ordered Mg₀.₂₅Zn₀.₇₅O in #8 / HSE06 / computed Eg^dir 3.10 eV; vs experiment: Mg0.25Zn0.75O (alloy, P63mc): band gap 3.83 eV (film, optical absorption)
Zr₆CoAl₂ in #189 / r2SCAN / crystallographic density Dx 6.04 g/cc / E_compound − E_competing phases 9 meV per atom / cohesive energy 5.45 eV/atom / density of states at the Fermi level 1.00 per eV per atom; vs experiment: density 6.08 g/cm³ (β1-K2UF6 type, X-ray density, X-ray powder diffraction)
Nb₂N₃(2 0 1) slab in #62 / r2SCAN / surface formation energy 1.9 J/m²
ordered Hg₀.₂Cd₀.₈Te in #160 / the study of doping limits (r2SCAN, against HSE06's band edges) / n-type pinning energy below the CBM -0.30 eV / EF − EV at the p-type doping limit -0.19 eV / larger of the doping-limit offsets EC − E_lim(n) and E_lim(p) − EV -0.19 eV